Simulation summary

## monoclinic Zn2Ta2VO8 in No. 15
PBE+U results
maximum site-projected spin moment: 2.660 μB

## monoclinic TiBi2FeO6 in No. 12
PBEsol results
volume: 11.7 A^3/atom

## monoclinic Y3In2Al2GaN8 in No. 8, -2.4% uniaxial deformation along [100]
PBEsol results
volume: 11.7 A^3/atom

## tetragonal Zn4SSe2Te in No. 82
PBE results
heat of formation: -0.65 eV atom⁻¹

## monoclinic GaAlO3 in No. 8
PBE+D3(BJ) results
calculated smallest valence-to-conduction band gap at the same k-point: 3.053 eV
expt.: GaAlO3 (alloy, R-3c): band gap 6.45 eV (film, XPS energy-loss onset)

## Sc5Al2N7 in R-3m
PET-OMat-S (machine-learned potential) results
remark: without LO-TO splitting
ω_max(Γ): 686 1/cm

## orthorhombic Ca2Cr2O5 in No. 55, (001)-plane biaxial strain: +1%
r2SCAN results
remark: not the ground state
cell length a: 5.402 Å
length of lattice vector b: 10.13 Å
unit-cell edge length c: 3.875 Å
density ρ: 4.136 g/cm³
average nearest-neighbor distance ⟨d_NN⟩: 2.010 Å
minimum first-shell distance around O: 1.872 Å

## orthorhombic ordered Hf0.25Ti0.75Si2 in No. 38, shear strain of +4.5% between the [100] and [010] directions
r2SCAN+rVV10 results
N(E) within ~0.4 eV of E_F: 0.262 states/eV per atom

## double perovskite Ba2FeMoO6
SCAN results
net spin moment: 0.40 Bohr magnetons per atom
expt.: saturation moment per atom 0.36 μB (powder, SQUID magnetometry)

## orthorhombic PbSrHfSnO6 in No. 47
r2SCAN results
remark: doubtful
harmonic mean of the directional hole effective masses: 0.632 m_0

## FePI in Pmn21
MACE-MPA-0 (machine-learned potential) results
remark: doubtful: it relaxed to a cell whose proportions differ from the given one's by over 8%
softest optical mode frequency at q = 0 (negative if unstable): 63.90 1/cm

## orthorhombic La3VO6 in No. 36
r2SCAN results
net spin moment: 0.20 Bohr magnetons per atom

## HAlO2 in Cmc21, +0.8% biaxial strain in the (010) plane
PBE+D3(BJ) results
softest optical mode frequency at q = 0 (negative if unstable): 228.2 1/cm
average ε_∞: 2.912
zero-frequency electronic refractive index (directional average): 1.706
expt.: unstrained HAlO2 (Cmc21): refractive index 1.646 (at 589 nm, least principal value, optical mineralogy)

## trigonal GaAl2P3 in No. 156
PBE results
static relative permittivity: 11.2

## cubic VMn2Sn in No. 225
PBE results
net spin moment: 0.24 Bohr magnetons per atom

## tetragonal SrCd2Ge2 in No. 139
r2SCAN results
N(E) within ~0.2 eV of E_F: 0.372 states/eV per atom